Simulation summary

| Compound | Symmetry | Functional | Formation energy per atom [eV atom⁻¹] | experiment |
|---|---|---|---|---|
| Ga₇Ir₃Nb₂₀ | Pm, monoclinic | DFT-r2SCAN | -0.41 | - |
| quartz-type GaAsO₄ | - | r2SCAN+rVV10 | -1.69 | formation enthalpy = -240.6 kcal/mol (298 K) |
| Sc₁₂Sb₄N₁₁ | P-3m1, trigonal | DFT-r2SCAN | -1.80 | - |
| Al₂₄SnGe₄TcO₄₈ | C2, monoclinic | DFT-r2SCAN | -2.94 | - |
| GeTaMoO6 | P42nm | r2SCAN+U+rVV10 | -2.44 | - |
| Al₂MgSiN₄ | Pc, monoclinic | DFT-HSE06 | -1.35 | - |
| Ru₂Hf₂La₃SrO₁₂ | P1, triclinic | DFT-r2SCAN | -3.05 | - |
| HoPSe₄ | P-1, triclinic | r2SCAN+rVV10 | -0.98 | - |
| Ga₅Li₂Se₈ | P-4, tetragonal | r2SCAN+rVV10 | -0.78 | - |
| NiAl | Cmcm | DFT-r2SCAN | -0.49 | NiAl (Pm-3m): formation enthalpy = -120 kJ/mol, or -0.64 eV/atom (thermochemical measurement) |
| CaNi35Zn44 | P-1 | DFT-r2SCAN | -0.22 | - |
| NbHgMgTlO₆ | R3, rhombohedral | DFT-r2SCAN | -1.86 | - |
| Sn₂BiLi₃O₈ | P4₃2₁2, tetragonal | DFT-r2SCAN | -1.75 | - |
| InPt₆Sb | Fm-3m, cubic | DFT-r2SCAN | -0.32 | - |
| Pt₇Ti₉N₂ | Pm-3m, cubic | DFT-r2SCAN | -1.11 | - |
| Co2Ni3Zn2Ga2Ge2 | Immm | DFT-r2SCAN | -0.16 | - |
| NbPdTe5 | Cmcm | r2SCAN+rVV10 | -0.41 | - |
| YScCu4 | F-43m | DFT-r2SCAN | -0.17 | - |
| Ta₈Na₃N₁₂ | C2/m, monoclinic | DFT-r2SCAN | -1.16 | - |
| In₉Cd₅Ni₂₁Sb₇ | P3, trigonal | DFT-r2SCAN | -0.01 | - |
| PaAlBr₄Cl₃F | P1, triclinic | DFT-r2SCAN | -1.96 | - |
| Ni12In6TaTe12 | P21 | r2SCAN+rVV10 | -0.19 | - |
| Mg₃CTe | Pm-3m, cubic | r2SCAN+rVV10 | -0.35 | - |
| Al₄Ag₂Ti₃ | P-3m1, trigonal | DFT-r2SCAN | -0.26 | - |